zinc-blende GaBi (space group F-43m) by PET-OMAD-S (machine-learned potential) → volume per atom 32 Å^3/atom
MnTe (space group Fm-3m, No. 225) by PET-OMat-S (machine-learned potential) (remark: not the ground state) → volume per atom 24 Å^3/atom; vs observed: MnTe (P63/mmc): volume 25.20 Å³/atom (diffraction)
YNi4In (space group F-43m, No. 216) by PBEsol → volume per atom 14 Å^3/atom
Cr3Si (space group Pm-3n) by PET-OMat-S (machine-learned potential) → volume per atom 11 Å^3/atom; vs observed: volume 11.81 Å³/atom (diffraction)